cubic Nb6Mo2CN in Fm-3m, no. 225 by r2SCAN -> formation energy -0.17 eV/atom
tetragonal NaLiHgO2 in P4/nmm, no. 129 by r2SCAN -> formation energy -1.34 eV/atom
MgBe10C4N2 in R-3m by r2SCAN -> shear modulus 215 GPa, Young's modulus 475 GPa
monoclinic Au2ZrOSe4 in P21/m, no. 11 by r2SCAN+rVV10 -> formation energy -0.99 eV/atom
cubic Sc6Rh8Ir8Ge7 in Fm-3m, no. 225 by r2SCAN -> net magnetic moment 0.00 μB/atom
orthorhombic KFe2S3 in Cmcm, no. 63 by HSE06 -> theoretical least direct gap 2.50 eV
tetragonal CrNi3 in I4/mmm, no. 139 by r2SCAN -> bulk modulus 196 GPa
tetragonal aluminum antimonate in P-421m, no. 113 by HSE06 -> theoretical band gap 3.66 eV
trigonal FeSeF7 in P-3m1, no. 164 by r2SCAN+U+rVV10 (remark: the magnetic order is undecided) -> net magnetic moment 0.19 μB/atom
tetragonal NbV5Zn2 in P-4m2, no. 115 by r2SCAN -> shear modulus 53 GPa, Young's modulus 141 GPa
tetragonal Zn9Be2Mn2As2Te10(100) surface in P-4m2, no. 115 by r2SCAN+rVV10 -> surface energy 0.58 J/m2
Ga3Al2N5 in P21 by r2SCAN -> theoretical least direct gap 3.33 eV; vs measured: Al0.4Ga0.6N (alloy, wurtzite, P63mc): band gap 4.22 eV (film, 295 K, optical transmission)
Al5N4 in I-4m2 by r2SCAN -> net magnetic moment 0.00 μB/atom
monoclinic YZr2Te3 in Cm, no. 8 by r2SCAN+rVV10 -> formation energy -1.20 eV/atom
monoclinic Mn2Sc2S5 in C2/m, no. 12 by r2SCAN+rVV10 -> density 3.42 g/cm³, cohesive energy 5.12 eV/atom
monoclinic ScTi3Fe4Sn4 in Pm, no. 6 by r2SCAN -> density 7.11 g/cm³, cohesive energy 4.35 eV/atom, states at Fermi level 0.356 per eV per atom
orthorhombic Li5N in Immm, no. 71 by r2SCAN -> net magnetic moment 0.00 μB/atom
monoclinic Ni4RuTa3Te4 in P2/m, no. 10 by r2SCAN+rVV10 -> formation energy -0.36 eV/atom
tetragonal Zn2GeN2 in I41/amd, no. 141 by r2SCAN -> formation energy 0.01 eV/atom
orthorhombic MnAl4 in Cmcm, no. 63 by r2SCAN -> theoretical band gap 0.00 eV
Fe2OsAl in P42/mmc by r2SCAN -> self-consistent anisotropy field in r2SCAN -6.2 T, self-consistent magnetic hardness κ in r2SCAN 0.00, self-consistent bound on the energy product in r2SCAN 0 kJ/m³, magnetisation μ0M in r2SCAN 1.33 T
BaNi2Cu2Au2ZnSn2 in Immm by r2SCAN -> net magnetic moment 0.00 μB/atom
tetragonal Sr2HgSn in P4/mmm, no. 123 by r2SCAN+rVV10 -> theoretical band gap 0.00 eV
orthorhombic SrCuO2 by spin-polarised G0W0@HSE06 (with r2SCAN+U's spin-orbit coupling added) -> splitting of the conduction edge between the spins by G0W0 from HSE06 with spin-orbit coupling 0.00 eV, band gap by G0W0 from HSE06 with spin-orbit coupling 4.42 eV, margin from the conduction edge up to the lowest empty d level by G0W0 from HSE06 with spin-orbit coupling 0.00 eV